First-principles data

Rh2KP2 (I4/mmm, No. 139) was studied in HSEsol, where its calculated bandgap equals 0.0 eV. Within r2SCAN+rVV10, TaOsNiTe2 (P2_1, No. 4) is found to have a cell volume per atom of 21 Å3/atom. spinel CoCr2O4 (Fd-3m) was studied in r2SCAN+U+rVV10, where its E_form equals -2.1 eV per atom. Experimentally, it has a formation enthalpy of -342.1 kcal/mol (298 K). Within DFT (PBE), quaternary Heusler CoFeMnGe is found to have a magnetic moment per atom of 1.0 μB/atom. Measurements on it find a saturation moment per atom of 1.05 μB (polycrystal, 3 K, vibrating sample magnetometry). Within r2SCAN+U, SnMnO4 (Cmmm, No. 65) is found to have a density ρ of 6.15 g/cm3. CrU(PO4)2 (Cm) was studied in r2SCAN+U (remark: the magnetic order is undecided), where its maximum atomic magnetic moment μ_max equals 3.27 μ_B, its magnetization equals 0.16 T and its energy advantage of parallel spin alignment over the best alternative arrangement equals -2 meV per magnetic atom. Within DFT (r2SCAN), CuVS2 (P63mc) (no spin) is found to have an E_form of -0.8 eV per atom. Yb3AsN (Pm-3m) was studied in DFT (r2SCAN), where its E_form equals -1.3 eV per atom. Y2MgSiO6 (P21/c) was studied in hybrid DFT (HSE06), where its calculated Eg^dir equals 7.50 eV. Within DFT (r2SCAN), VTa4N5 (P-6m2, No. 187) is found to have an E_form of -1.3 eV per atom. Within HSE06+D3, SbSI (Pnma, No. 62) is found to have a calculated bandgap of 2.2 eV. Experiment gives SbSI (Pnma) a band gap of 1.9 eV (powder, room-temperature diffuse reflectance). huntite-type YAl3B4O12 was studied in DD-r2SCANH with spin-orbit coupling, where its offset of the lowest direct gap above the band gap computed with DD-r²SCANH equals 0.04 eV. Within r2SCAN+U+rVV10, MoTiI2Cl4 (C2, No. 5) is found to have a maximum atomic magnetic moment μ_max of 2.19 μ_B and a magnetization of 0.00 T. C2S4F2 (P-1, No. 2) was studied in PBE+D3, where its cell volume per atom equals 19 Å3/atom. GaTlO2 (R32, No. 155) was studied in hybrid DFT (HSE06), where its calculated Eg^dir equals 3.60 eV, its density ρ equals 8.01 g/cm3 and its energy above the lowest-energy combination of other phases equals -21 meV/atom. TcK2Br6 (P2_1/c, No. 14) was studied in r2SCAN+rVV10, where its magnetic moment per atom equals 0.0 μB/atom.